Calculated properties

## rhombohedral lanthanum aluminium oxide (R-3c, no. 167), -1% (0001) biaxial strain
r2SCAN0 results
theoretical lowest direct band-gap energy E_dir: 6.636 eV
expt.: unstrained LaAlO3 (R-3c): band gap 5.6 eV (single crystal, optical measurement)

## ordered Mg0.25Zn0.75O (P3m1, no. 156), -1.5% biaxial strain in (10-10), no Poisson relaxation
PBEsol results
theoretical lowest direct band-gap energy E_dir: 1.000 eV
expt.: Mg0.25Zn0.75O (alloy, P63mc): band gap 3.83 eV (film, optical absorption)

## ScAlO3 (scandium orthoaluminate) (R3c, no. 161)
GW (G₀W₀@PBE) results
theoretical lowest direct band-gap energy E_dir: 7.471 eV

## As2Sb2SeTe5 (Pm, no. 6), -0.5% (001) biaxial strain
HSE06@PBE results
remark: doubtful: the k-points may have missed a band edge, or a crossing of bands
theoretical lowest direct band-gap energy E_dir: 0.415 eV

## TiO2 (titanium(IV) oxide) (P6_222, no. 180)
r²SCAN results
theoretical lowest direct band-gap energy E_dir: 3.935 eV
expt.: TiO2 (anatase, I41/amd): smallest direct gap 3.98 eV (experiment quoted from earlier work)

## Li2BiAsF12 (P-1)
vdW-DF results
theoretical lowest direct band-gap energy E_dir: 2.587 eV

## MgB2H8, free-standing 2D crystal
LDA results
theoretical lowest direct band-gap energy E_dir: 5.429 eV

## Sr2TiSnO6 (P4/mmm, no. 123)
HSE06 results
theoretical lowest direct band-gap energy E_dir: 3.851 eV

## AlBN2 (C2/m, no. 12)
HSE06@PBE results
theoretical lowest direct band-gap energy E_dir: 4.397 eV

## CdZn4SSe4 (Imm2), +3.6% shear strain between [001] and [100]
PBE0@PBE results
theoretical lowest direct band-gap energy E_dir: 2.775 eV

## HfZrSi2S8 (P422, no. 89)
PBEsol results
remark: doubtful: the gap is so narrow that the bands may be crossed or inverted
theoretical lowest direct band-gap energy E_dir: 0.121 eV

## Cd5S2Se2Te (I-4m2, no. 119), -3% axial strain in the [001] direction
r2SCANh results
theoretical lowest direct band-gap energy E_dir: 1.601 eV